Calculated properties

GFN1-xTB (tight binding) gives ordered Ge0.25Si0.75 (P3m1) ((0001) biaxial strain, ε = +1.6%) a volume of 23 Å³/atom. PET-OMAD-S (machine-learned potential) predicts that beta-CuPd has a volume of 13 Å³/atom. Experiment gives it a volume of 13.34 Å³/atom (diffraction). r2SCAN+D3(BJ) gives TiNbCAs (P4/mmm) a volume of 14 Å³/atom. r²SCAN predicts that cristobalite-type BPO4 (I-4) (+1% biaxial strain in the (110) plane) has a volume of 11 Å³/atom. As measured, unstrained BPO4 (I-4) has a volume of 10.38 Å³/atom (diffraction). PET-OMat-S (machine-learned potential) gives cubic K2SiF6 (Fm-3m) a volume of 16 Å³/atom. In the lab, it shows a volume of 14.99 Å³/atom (diffraction). PET-OMat-S (machine-learned potential) predicts that ScLiS2 (R-3m) (pressurized to 4 GPa) has a volume of 17 Å³/atom. WC gives CaBe2P2 (P-3m1) a volume of 16 Å³/atom. GGA-PBEsol predicts that Mo (Im-3m) (at 2.5 GPa) has a volume of 15 Å³/atom. Experimentally, Mo (Im-3m) at ambient pressure has a volume of 15.59 Å³/atom (diffraction). GGA-PBE gives rock-salt PbSe (Fm-3m) (+1.2% uniaxial strain along [001]) a volume of 30 Å³/atom. As measured, unstrained PbSe (Fm-3m) has a volume of 28.45 Å³/atom (120 K, diffraction). PET-OMAD-S (machine-learned potential) predicts that MgLi (Cmme) ((2+2) SL) has a volume of 20 Å³/atom. GGA-PBE predicts that Lu (P63/mmc) has a volume of 29 Å³/atom. In the lab, Lu (P63/mmc) shows a volume of 29.69 Å³/atom (diffraction). RPBE predicts that copper ((001) biaxial strain, ε = +1.5%) has a volume of 12 Å³/atom. In the lab, unstrained Cu (Fm-3m) shows a volume of 11.81 Å³/atom (diffraction). GGA-PBE predicts that zinc-blende ZnS (F-43m) (+1.2% biaxial strain in the (001) plane) has a volume of 20 Å³/atom. Experiment gives unstrained ZnS (F-43m) a volume of 19.09 Å³/atom (diffraction). DFT-LDA predicts that ordered AlP0.5As0.5 (P3m1) has a volume of 21 Å³/atom. bond-order (force field) gives wurtzite CdSe (P63mc) (at 4 GPa) a volume of 26 Å³/atom. In experiments on CdSe (P63mc) at ambient pressure, the volume is 28.05 Å³/atom (diffraction). GGA-PBEsol predicts that zinc(II) selenide (Cmc21) has a volume of 22 Å³/atom. Experiment gives ZnSe (F-43m) a volume of 22.76 Å³/atom (diffraction).